Simulation summary

At the PBE+D3(BJ) level, tetragonal ordered FeSe0.5Te0.5 [P4/nmm] shows a net moment of 0.94 μB per atom. According to PET-OMAD-S (machine-learned potential), tetragonal ordered Al0.75In0.25 [I4/mmm] has a highest zone-centre vibration of the computed cell of 229.2 cm⁻¹. At the PBE level, tetragonal Na3PSe4 (sodium tetraselenophosphate) [P-421c] shows a lowest optical phonon at the zone centre (negative if imaginary) of 20.38 cm⁻¹. According to LDA, a Cl-for-S substitution (next to 3 Zr) in trigonal ZrWS2Se2 [P3m1] (dopant: Cl, 25%) has a density of states within about 0.4 eV of the Fermi level of 0.321 states/eV per atom. According to r2SCAN, a neutral Se vacancy in Ti2S3Se [P3m1] (24-atom cell, from the pure elements) (remark: doubtful: it includes the strain energy of another functional's geometry) has a defect formation energy of 2.56 eV. According to PET-OMat-S (machine-learned potential), a (110) slab of cubic MoRu2Al [Fm-3m] (8.6-Å-thick slab) has a surface energy of 2.16 J/m². At the LDA level, I substituting for Se in antifluorite Li2Se [Fm-3m] (1 in 16) shows a substitution energy of 1.80 eV. At the PW91 level, the (110) surface of B2 CoAl [Pm-3m] (8.0 Å film) shows a computed band gap of 0.00 eV. Experimentally, bulk CoAl (Pm-3m) has a band gap of 0 eV (metallic, no gap). At the LDA level, tetragonal ordered In0.5Al0.5N [I-42d] (remark: doubtful: it includes the strain energy of another functional's geometry) shows an energy of formation of -0.91 eV per atom. At the LDA level, a (111) slab of beta-cobalt metal (16.0-Å-thick slab) shows a density of states within about 0.2 eV of the Fermi level of 1.107 states/eV per atom, a spin polarisation near the Fermi level of -66.36 % and a largest spin moment on one atom of 1.649 μB. At the r2SCAN level, cubic PdTe2 (palladium ditelluride) [Pa-3] shows a volume of 24.7 Å³ per atom. Experimentally, PdTe2 (P-3m1) has a volume of 23.90 Å³/atom (113 K, diffraction). At the rev-vdW-DF2 level, a freestanding sheet of rhombohedral FeCl2 (iron dichloride) [R-3m] (1-layer-thick film) shows a density of states within about 0.2 eV of the Fermi level of 0.803 states/eV per atom, a spin polarisation near the Fermi level of -100 % and a largest spin moment on one atom of 3.499 μB. At the HSE06@PBE level, trigonal Pb3SSeTe [P3m1] shows a computed band gap of 0.57 eV. According to PBEsol, tetragonal ordered Sc0.5In0.25Ga0.25N [I4/mmm] has a shear modulus (Hill average) of 128.9 GPa and a Young's modulus (Hill average) of 316.6 GPa. According to revTPSS, the neutral Si vacancy (site 5 of 9) in monoclinic ordered Sn0.1Si0.9 [Cm] (30-site supercell) (remark: doubtful: the moment doesn't fit the electron count, so bands are partly filled on this k-mesh) has a net spin moment of the cell of 0.667 μB and a largest spin moment on one atom of 0.079 μB. At the PBE level, a (010) slab of orthorhombic HfZrTiN3 [Imm2] (9.0-Å-thick slab) (remark: doubtful) shows a density of states within about 0.2 eV of the Fermi level of 0.459 states/eV per atom. At the PBE+D3(BJ) level, Sb substituting for Se (site 1 of 2) in γ-GaSe [R3m] (under -1% of biaxial strain in the (0001) plane, 1 in 14) shows a substitution energy of 1.99 eV. According to RPBE, a neutral S vacancy (next to 2 Hf and 1 Sn) in a sheet of Hf3SnSe2S6 (36-atom cell) (remark: doubtful) has an ionization potential of 5.82 eV. According to r2SCAN, the (001) surface of Ta [Im-3m] (14.8 Å film) has a work function of 3.81 eV. In experiments on the (001) surface of Ta (Im-3m), the work function is 4.15 eV (single crystal, (001) face). According to HSE06@PBE, a (100) slab of orthorhombic ordered CdS0.8Se0.2 [Imm2] (6.2-Å-thick slab) has an electron affinity of 3.92 eV. According to PBEsol, a Mn-for-Fe substitution in orthorhombic FeTeSe [Pmn21] (dopant: Mn, 12.5%) has a net spin moment of the cell of 1 μB and a largest spin moment on one atom of 1.720 μB. At the r2SCAN level, a (110) slab of tetragonal TiTaRu2 [P4/mmm] (4.3-Å-thick slab) shows a mean distance to the nearest neighbour of 2.560 Å, a distance between the film's outermost nuclei of 2.165 Å and a shortest distance between two atoms of 2.558 Å. At the PBE level, a Br-for-S substitution in a sheet of ordered Ta2Se0.5S0.5 (1/4 substitution) shows a lattice constant a of 3.349 Å, a height between the outermost atoms of 8.392 Å, a mean distance from the doped site to its 5 nearest neighbours of 3.205 Å and a change in area per atom of -0.746 %. At the PBEsol level, the (110) surface of Rh2CdSn [Fm-3m] (9.0 Å film) shows a work function of 4.75 eV. According to PBEsol, the (001) surface of reidite (ZrSiO4) [I41/a] (5.2 Å film) has a surface energy of 1.06 J/m². According to r2SCAN, a (100) slab of monoclinic Au9HgSn2 [C2] (8.7-Å-thick slab) has a density of states within about 0.2 eV of the Fermi level of 0.280 states/eV per atom. According to PBE, a (010) slab of monoclinic SnGe2Te3 [Cm] (8.6-Å-thick slab) has a surface energy of 0.18 J/m². At the PBEsol level, the neutral O vacancy in cubic Ni2GeO4 (nickel orthogermanate) [Fd-3m] (28-site supercell) shows a largest shift of a host atom of 0.192 Å. At the HSE06 level, a (11-20) slab of trigonal MnZnS2 [P3m1] (5.8-Å-thick slab) (remark: not the ground state) shows a computed band gap of 2.79 eV. According to GFN1-xTB (tight binding), cubic ordered InAs0.25P0.75 [P-43m] has a volume of 26.9 Å³ per atom. According to MACE-MPA-0 (machine-learned potential), a neutral B interstitial in W2MoN3 [P-6m2] (under +2% of biaxial strain in the (0001) plane, 24-atom cell, from the pure elements) has a defect formation energy of 2.96 eV. At the PBE level, a Na-for-Ba substitution in rhombohedral ordered Ba0.5Ca0.5F2 [R-3m] (1/4 substitution) shows a net spin moment of the cell of 1 μB and a largest spin moment on one atom of 0.175 μB.